First-principles data

Within PBEsol, SiGeO4 (P21, monoclinic) is found to have a volume per atom of 15.6 Å³ per atom.
Td-tantalum iridium telluride was studied in PET-OMat-S+D3(BJ) (machine-learned potential), where its volume per atom equals 25.2 Å³ per atom.
Within PET-OMAD-S (machine-learned potential), Mg4Sn3SiN8 (R3m, rhombohedral) is found to have a volume per atom of 13.2 Å³ per atom.
Within r2SCAN, LiSbSeS (Pm, monoclinic) is found to have a volume per atom of 23.6 Å³ per atom.
Within PBEsol, anti-K2NiF4-type Ca4P2O is found to have a volume per atom of 21.2 Å³ per atom.
ferroelectric LiTaO3 (R3c) was studied in r2SCAN, where its volume per atom equals 10.5 Å³ per atom. In experiments on it, the volume is 10.57 Å³/atom (293 K, diffraction).
InGa2Al3As4P2 (P1, triclinic) was studied in GFN1-xTB (tight binding), where its volume per atom equals 22.7 Å³ per atom.
Ga2AsN (P-4m2, tetragonal) was studied in r2SCAN+D4, where its volume per atom equals 16.3 Å³ per atom.
Al2NP (R3m, rhombohedral) was studied in PBEsol, where its volume per atom equals 14.9 Å³ per atom.
Within PET-OMAD-S+D3(BJ) (machine-learned potential), LiZnP (F-43m) is found to have a volume per atom of 14.5 Å³ per atom. As measured, it has a volume of 16.08 Å³/atom (diffraction).
Within MACE-MPA-0+D3(BJ) (machine-learned potential), beta-BiI (C2/m) is found to have a volume per atom of 39.7 Å³ per atom. Experiment gives BiI (C2/m) a volume of 39.78 Å³/atom (diffraction).
Within GFN1-xTB (tight binding), Co6PdPtSi8 (R3) is found to have a volume per atom of 12.4 Å³ per atom.
Within PBE, AlBN2 (P3m1, trigonal) is found to have a volume per atom of 8.3 Å³ per atom.
InGaPAs (R3m, rhombohedral) was studied in SevenNet-l3i5+D3(BJ) (machine-learned potential), where its volume per atom equals 24.2 Å³ per atom.
Fe3Co2Ni7 (P2/m, monoclinic) was studied in MEAM (force field), where its volume per atom equals 11.2 Å³ per atom.
Within LDA, cubic cesium hexabromostannate is found to have a volume per atom of 32.4 Å³ per atom.
MoReS4 (Cm, monoclinic) was studied in vdW-DF-cx, where its volume per atom equals 17.3 Å³ per atom.
HfTiSi4 (Amm2, orthorhombic) was studied in PBEsol, where its volume per atom equals 14.9 Å³ per atom.
Sc2MnS3 (Immm, orthorhombic) was studied in PBEsol (remark: not the ground state), where its volume per atom equals 16.8 Å³ per atom.
Within rev-vdW-DF2, W3ZrGeSi4 (Cm) is found to have a volume per atom of 15.2 Å³ per atom.
Within PBEsol, aluminum tantalate (Cmc21, orthorhombic) is found to have a volume per atom of 11.9 Å³ per atom. As measured, AlTaO4 (C2/m) has a volume of 11.73 Å³/atom (diffraction).
Within MACE-MPA-0+D3(BJ) (machine-learned potential), orthorhombic lanthanum scandate is found to have a volume per atom of 13.3 Å³ per atom. In experiments on LaScO3 (Pnma), the volume is 13.31 Å³/atom (diffraction).
Zr4NbC3N2 (Imm2, orthorhombic) was studied in r2SCAN, where its volume per atom equals 12.3 Å³ per atom.
CaZnF4 (I41/a, tetragonal) was studied in PBE, where its volume per atom equals 13.4 Å³ per atom. In experiments on CaZnF4 (I41/a), the volume is 13.00 Å³/atom (diffraction).
HfTi2SnO8 (Imm2) was studied in PBEsol, where its volume per atom equals 11.4 Å³ per atom.
Mn3Co (Pm-3m, cubic) was studied in PET-OMat-S (machine-learned potential), where its volume per atom equals 11.1 Å³ per atom.
chalcopyrite zinc germanium arsenide (I-42d, tetragonal) was studied in PET-OMat-S (machine-learned potential), where its volume per atom equals 23.6 Å³ per atom. Measurements on it find a volume of 22.40 Å³/atom (diffraction).
2H-SiGe was studied in rev-vdW-DF2, where its volume per atom equals 22.1 Å³ per atom.
Sn3GeSe8 (P-3m1, trigonal) was studied in PET-OMat-S+D3(BJ) (machine-learned potential), where its volume per atom equals 24.5 Å³ per atom.
rammelsbergite (NiAs2) (Pnnm) was studied in r2SCAN, where its volume per atom equals 16.2 Å³ per atom. In experiments on it, the volume is 16.29 Å³/atom (diffraction).
Within PBE, Li2TaNbO6 (R3, rhombohedral) is found to have a volume per atom of 10.8 Å³ per atom.
ZrSeTe (P-3m1, trigonal) was studied in PBE+D3(BJ), where its volume per atom equals 26.3 Å³ per atom.